Compound, Symmetry, System, Functional, Remark, Volume [Å³ per atom], lab value
ZrF4, P2/c, -, rev-vdW-DF2, doubtful: it relaxed to a cell whose proportions differ from the given one's by over 8%, 12.3, "ZrF4 (P42/m): volume = 12.04 Å³/atom (293 K, diffraction)"
IrNi₃Si₄, Pm, -, GFN1-xTB (tight binding), doubtful: it relaxed to a cell whose proportions differ from the given one's by over 8%, 14.2, -
Ga₄N₃P, P4̄3m, -, DFT (PBEsol), -, 13.8, -
N₃NbTi₂, P3̄m1, -0.75% [0001] uniaxial strain, BLYP, -, 10.3, -
Cd2Hg6S7Se, Cm, -, Stillinger-Weber (force field), -, 25.4, -
In₂LaO₆Y, P4/mmm, -, DFT (PBEsol), -, 13.7, -
3R-CaSi2, R-3m, +2.4% biaxial strain in the (0001) plane, PET-OMat-S (machine-learned potential), -, 23.5, unstrained CaSi2 (P-3m1): volume = 22.25 Å³/atom (diffraction)
KBiO2, R-3m, at 5 GPa, PET-MAD-S 1.6 (machine-learned potential), -, 16.4, KBiO2 (C2/c) at ambient pressure: volume = 18.92 Å³/atom (diffraction)
Eu₂STe, P4/mmm, +2% [001] uniaxial strain, DFT (PBE), -, 30.6, -
defect chalcopyrite Ga₂HgS₄, -, +2% [001] uniaxial strain, CHGNet 0.3.0 (machine-learned potential), -, 23.9, unstrained Ga2HgS4 (I-4): volume = 22.21 Å³/atom (diffraction)
FeO₃V, R3c, (0001) in-plane biaxial strain of +1.5%, DFT (PBEsol), doubtful, 9.8, -
Ag₂Li₂SeTe, P4mm, -, DFT (PBEsol), -, 19.7, -
BGaPSb, Pmm2, -, DFT (PBEsol), -, 18.6, -
MnNi, Amm2, -, PET-OMat-S (machine-learned potential), -, 10.8, MnNi (P4/mmm): volume = 11.89 Å³/atom (diffraction)
Ni₂PdPt, C2/m, (001) in-plane biaxial strain of -3%, SevenNet-0 (machine-learned potential), -, 13.2, -
N₂NbV, Pmma, -, DFT (PBE), -, 9.8, -
NiPtRu₂, Cmmm, -, PET-OMat-S (machine-learned potential), -, 13.6, -
cubic BaO₃Sn, -, -, r2SCAN+D3(BJ), -, 14.1, volume = 13.87 Å³/atom (diffraction)
In5AlN6, P3m1, -, GFN1-xTB (tight binding), -, 16.6, -
GaInN₂, P6̄m2, -, SCAN, -, 13.1, -
Al8P3As5, R3m, -, PET-MAD-S 1.6+D3(BJ) (machine-learned potential), -, 21.7, -
HfO₄Zr, Pmmn, -, DFT (PBEsol), -, 11.0, -
CdO₂Sn, P4mm, P = 4.5 GPa, DFT (LDA), -, 14.7, -
Mn₅Rb₂Sb₄, Cmcm, -, DFT (PBE), -, 26.1, -
wurtzite CdTe, P63mc, -, SevenNet-0+D3(BJ) (machine-learned potential), -, 34.8, CdTe (F-43m): volume = 34.01 Å³/atom (diffraction)
Al₂LaLuO₆, P4/mmm, -, DFT (PBE), -, 10.5, -
4H-BaO₃Ru, P6₃/mmc, -, DFT (PBEsol), -, 13.2, BaO3Ru (R-3m): volume = 13.78 Å³/atom (diffraction)
MoN₃TaW, R3, -, DFT (r2SCAN), -, 10.4, -
Ni3Sn2Bi2, Cm, at 9 GPa, DFT (r2SCAN), -, 17.9, -
HgLa₄Se₈Zn, I4̄, (001) in-plane biaxial strain of +1%, DFT (PBE), -, 32.7, -
ZrTa3C4, C2/m, -0.5% biaxial strain in the (001) plane, PET-OMat-S (machine-learned potential), -, 11.5, -
O₈SnTi₂Zr, Pmm2, P = 6 GPa, DFT (PBEsol), -, 10.2, -